Ca$_4$PBiO (space group #107) / r2SCAN / min. optical phonon freq. at Γ (imag. as negative) 82.35 1/cm
cubic PbHfO3 (space group Pm-3m), at 6 GPa / PBE (remark: doubtful) / hole effective mass (harmonic mean over directions) 0.472 m₀
Cs4TlF5 (space group C2/m) / SevenNet-l3i5 (machine-learned potential) (remark: without LO-TO splitting) / highest phonon wavenumber at q = 0 (without LO–TO splitting) 202 1/cm
PtTiSiGe (space group #26), (001)-plane biaxial strain: +3% / PET-OMAD-S (machine-learned potential) (remark: doubtful: it relaxed to a cell whose proportions differ from the given one's by over 8%) / strain energy per atom 14.16 meV per atom / mean in-plane stress (negative in compression) 4.570 GPa
CoHfSi (space group #216) / PBEsol / computed VBM–CBM gap 0.0 eV
PtSnS$_4$, two-dimensional crystal / PBE / computed VBM–CBM gap 1.2 eV
C (space group #148) / PBEsol+D3(BJ) (remark: doubtful: it includes the strain energy of another functional's geometry) / ΔE vs. the cubic diamond phase 814.0 meV per atom
B$_2$NP (space group #187), at 1 GPa / r2SCAN+D3(BJ) / conduction-band effective mass 0.12 m₀
hcp Ag / revPBE+D3(BJ) / min. optical phonon freq. at Γ (imag. as negative) 73.94 1/cm
Hf₂TeSeS₂, 2D sheet / PBEsol / VBM depth below vacuum 5.4 eV
Ga$_2$MgP$_2$ (space group #166), cell parameters taken from MgGa$_2$As$_2$ / WC / min. optical phonon freq. at Γ (imag. as negative) 79.31 1/cm
WS$_2$ (space group #194), uniaxial strain ε = +4.5% along [1$\bar{1}$00] / r2SCAN+rVV10 / atomic volume 19 A^3/atom; vs measured: unstrained WS2 (P63/mmc): volume = 17.68 Å³/atom (diffraction)
trigonal Te (space group P3121), +3% uniaxial strain along [1-100] / PBE+D3(BJ) (remark: without LO-TO splitting) / highest phonon wavenumber at q = 0 (without LO–TO splitting) 129 1/cm; vs measured: unstrained Te (crystalline tellurium (helical chains), P3121): highest zone-centre phonon = 144 cm⁻¹ (Raman spectroscopy)
MgNiFe4O8 (space group R3m), -2.4% biaxial strain in the (0001) plane, other dimensions held / LAK (remark: not the ground state) / net magnetic moment μ 1.6 Bohr magnetons per atom; vs measured: MgNiFe4O8 (alloy, Fd-3m): saturation moment per atom = 0.2132 μB (nanostructure, 5 K, SQUID saturation magnetization)
In$_2$PAs (space group #115), (110)-plane biaxial strain: -1% / PET-OMAD-S (machine-learned potential) / strain energy per atom 1.360 meV per atom / mean in-plane stress (negative in compression) -0.799 GPa
4H-SnSe2 (space group P63mc) / PBE+D3(BJ) / computed smallest direct gap 0.526 eV; vs measured: SnSe2 (CdI2 type, P-3m1): smallest direct gap = 1.97 eV (single crystal, 77 K, allowed direct transitions, optical absorption edge)
Ga$_2$Ca$_5$As$_6$ (space group #55) / r2SCAN / atomic volume 24 A^3/atom; vs measured: volume = 23.90 Å³/atom (diffraction)
zinc-blende CuCl (space group #216), (110)-plane biaxial strain: -0.75% / PBE / min. optical phonon freq. at Γ (imag. as negative) 133.4 1/cm
SnZrSr$_2$O$_6$ (space group #127) / LAK (remark: doubtful: it includes the strain energy of another functional's geometry) / formation energy per atom -3.1 eV atom⁻¹
SiSn (space group F-43m) / PBEsol / atomic volume 27 A^3/atom
rutile GeO$_2$ (space group #136), at 7.5 GPa / LDA / atomic volume 9 A^3/atom; vs measured: GeO2 (P42/mnm) at ambient pressure: volume = 9.21 Å³/atom (diffraction)
Al$_2$GaInO$_6$ (space group #146) / LDA / conduction-band effective mass 0.30 m₀
spinel CdY$_2$S$_4$ (space group #227), at 1 GPa / LDA / conduction-band effective mass 0.20 m₀
In$_2$Cu (space group #160) / PBEsol / average DOS within approximately ±0.2 eV of the Fermi level 0.404 states/eV per atom / average Fermi velocity 10.49 10⁵ m/s
AlCuAgCo (space group #119), (001)-plane biaxial strain: -1% / PET-OMat-S (machine-learned potential) / strain energy per atom 1.173 meV per atom / mean in-plane stress (negative in compression) -1.423 GPa
HfSi2O6 (space group C222) / PBE / atomic volume 17 A^3/atom
FeCdSr$_2$O$_4$ (space group #139), (100)-plane biaxial strain: -0.8% / PBEsol / unit cell dimension c 6.643 angstrom / volumetric mass density 6.066 g/cm3 / mean NN distance 2.106 angstrom / shortest Cd–neighbor distance in the first coordination shell 2.228 angstrom / d$_{max}$ from Cd to its first coordination shell 2.228 angstrom / (100) out-of-plane strain 0.386 %
YInAlN3 (space group Imm2) / LDA / conduction-band effective mass 0.17 m₀
SnCs$_2$ICl$_5$ (space group #107), (100)-plane biaxial strain: -1.5% / PBE / hole effective mass (harmonic mean over directions) 1.244 m₀ / strain energy per atom 1.049 meV per atom / mean in-plane stress (negative in compression) -0.240 GPa
TiHfSe$_2$Te$_2$ (space group #156) / rVV10 / computed VBM–CBM gap 0.0 eV
white tin (Sn) / LDA / basal-plane resistivity scaling figure of merit (ρ$_{0λ}$) 7.670 10⁻¹⁶ Ω m² / ρ$_0$ × λ (∥ c) 9.220 10⁻¹⁶ Ω m²
Ti$_2$SSe$_3$, two-dimensional crystal / PBEsol / formation energy per atom -1.2 eV atom⁻¹